tetragonal CdSc2ZrO [P4/mmm], on the lattice of MgSc2ZrO | mBEEF | theoretical Eg: 0.00 eV
orthorhombic Ga2Al2P3As [Pmm2] | LDA+SOC | theoretical Eg: 1.24 eV
hexagonal BaAuAs [P-6m2] | DFT-PBEsol | theoretical Eg: 0.00 eV
cubic NaAg3TiS4 [P-43m] | evGW0@PBEsol | theoretical Eg: 2.37 eV
H5NCl2 [Imm2] | DD-PBE0 | theoretical Eg: 9.04 eV
monoclinic CsK3Au2Bi2 [Pm] | DFT-PBEsol | theoretical Eg: 0.75 eV
FeIn3 [P42/mnm] | mBEEF (remark: doubtful: a missing or small moment may come from starting with too little spin, or none) | theoretical Eg: 0.42 eV
chalcopyrite ZnSnAs2 [I-42d], -2.4% uniaxial strain along [001] | DFT-HSE06 | theoretical Eg: 0.60 eV [lab value: unstrained ZnSnAs2 (I-42d): band gap 0.7 eV (polycrystal, thermal gap from Arrhenius slope of high-temperature conductivity)]
Nb5Ir [Cmmm] | r²SCAN+SOC | theoretical Eg: 0.00 eV
monoclinic SnBr2 [C2/m] | DFT-r2SCAN | theoretical Eg: 2.08 eV [lab value: SnBr2 (Pnma): band gap 3.4 eV]
tetragonal Zr2PdPtCu2In2 [P-4m2] | HSE12s | theoretical Eg: 0.00 eV
Ga3AlNAs3 [Pmm2], on the lattice of Ga3AlNP3 | DFT-HSE06 | theoretical Eg: 0.98 eV
trigonal Cd4Pb2Se5Te [P3m1], at 0.5 GPa | r²SCAN0 | theoretical Eg: 1.80 eV
monoclinic ZrS2Br2 [C2/m] | HSE12s+SOC | theoretical Eg: 2.36 eV
Au2Mn [C2/m] | HISS | theoretical Eg: 0.00 eV
tetragonal CaAl2Te4 [P4/nbm], +1% biaxial strain in the (001) plane | DFT-HSE06 | theoretical Eg: 2.00 eV
orthorhombic NbV2CN2 [Amm2] | DFT-HSE06 | theoretical Eg: 0.00 eV
NaCaLaCl6 [P3] | DFT-HSE06 | theoretical Eg: 6.10 eV
monoclinic SrIn2O4 [P21/m] | DFT-HSE06 | theoretical Eg: 3.66 eV [lab value: SrIn2O4 (tunnel structure, Pnma): band gap 3.6 eV]
TiGaSi [Cmcm], at 12 GPa | HISS | theoretical Eg: 0.00 eV
fluorite-type HgF2 | rSCAN | theoretical Eg: 1.47 eV
rhombohedral PbHfO3 [R3c] | DFT-PBEsol | theoretical Eg: 2.89 eV [lab value: PbHfO3 (perovskite, Pbam): band gap 3.4 eV (optical measurement)]
cubic MgTiIrAl [F-43m] | B3LYP | theoretical Eg: 2.02 eV
CH5NO2 [Pc] | BEEF-vdW | theoretical Eg: 4.93 eV